DFT results

Ag<sub>2</sub>GeS<sub>3</sub> in No. 36 by PBE0 -> V/N 22.7 A^3/atom; vs expt.: volume = 22.06 Å³/atom (diffraction)
AuAlSeS in P2 by r2SCAN -> V/N 20.3 A^3/atom
Ni<sub>2</sub>SiO<sub>4</sub> spinel, -0.8% isotropic strain within the (110) plane by HSE06 (remark: without LO-TO splitting) -> ω<sub>max</sub>(Γ) 855 cm^-1; vs expt.: unstrained Ni2SiO4 (spinel, Fd-3m): highest zone-centre phonon = 849 cm⁻¹ (Raman)
Sr<sub>2</sub>Rh<sub>3</sub>Sn in No. 166 by PET-OMat-S (machine-learned potential) -> elastic stiffness constant C<sub>44</sub> 27.52 GPa, Poisson's ratio ν<sub>H</sub> in the Hill approximation 0.327, polycrystalline P-wave velocity 4.117 km/s, polycrystalline shear wave velocity 2.087 km/s, Debye temperature derived from elastic moduli 252.2 K
FeCo<sub>3</sub>S<sub>4</sub> in No. 121 by r²SCAN+D3(BJ) (remark: doubtful) -> V/N 16.9 A^3/atom
AgCrO2 in Cmcm by PBEsol+DMFT -> max. long-lived d moment (PM state) 2.881 μ_B, largest instantaneous d-shell magnetic moment 3.034 μ_B
TiCo<sub>3</sub>Al<sub>2</sub> in No. 123 by LDA -> electronic DOS in a window of about ±0.2 eV centered on the Fermi energy 0.713 states/eV per atom, maximum local spin moment 0.000 μ_B
Ir2O3 in R-3c by PBEsol -> elastic stiffness constant C<sub>13</sub> 228.9 GPa, elastic stiffness constant C<sub>33</sub> 289.1 GPa, elastic stiffness constant C<sub>44</sub> 167.0 GPa, Poisson's ratio ν<sub>H</sub> in the Hill approximation 0.345, polycrystalline P-wave velocity 5.463 km/s, polycrystalline shear wave velocity 2.657 km/s
CaPd<sub>2</sub>P<sub>4</sub> in No. 139 by PBEsol (remark: without LO-TO splitting) -> ω<sub>max</sub>(Γ) 554 cm^-1
LiAg<sub>2</sub>Ge in No. 225 by PET-OMAD-S (machine-learned potential) (remark: without LO-TO splitting) -> ω<sub>max</sub>(Γ) 328 cm^-1
Mg4ZnS5 in R3m by HSE06 -> calculated lowest direct band-gap energy E<sub>dir</sub> 3.876 eV
GaSc4N5 in Imm2 by M06-SX -> calculated lowest direct band-gap energy E<sub>dir</sub> 4.103 eV